DFT results

Compound; Space group; Case; observed; Method; Remark; Result
WMoO6; -; sheet, -2% biaxial strain in its plane; -; DFT-PBEsol; doubtful; ionization potential (IP) 8.76 eV
MgCdZn2Te4; Pm; -; -; DFT-PBEsol; -; average volume per atom 30.6 Å^3/atom
Ni; Fm-3m; -; shear modulus 75 GPa (fcc), Young's modulus 218 GPa (mean of published measurements), C11 250 GPa (single crystal, 298 K, demagnetised); DFT-PBEsol; -; "density of states within about 0.2 eV of the Fermi energy 1.663 states/eV per atom; Fermi-surface average of v_F 2.838 10⁵ m/s; spin polarization near E_F -79.33 %; Hill shear modulus 106.6 GPa; aggregate Young's modulus Y (VRH) 276.5 GPa; c11 315.9 GPa"
rock-salt ScS; Fm-3m; -; volume 17.23 Å³/atom (diffraction); LDA+SOC; -; average volume per atom 16.6 Å^3/atom